{"formula": "LaBr3", "sg": "R-3", "xc": "r2SCAN+D3(BJ)", "average volume per atom [A^3/atom]": 40, "expt.": "LaBr3 (P63/m): volume 30.98 Å³/atom (diffraction)"}
{"formula": "monoclinic AlNbO4", "xc": "hybrid DFT (HSE06)", "calculated smallest valence-to-conduction band gap at the same k-point [eV]": 5.475}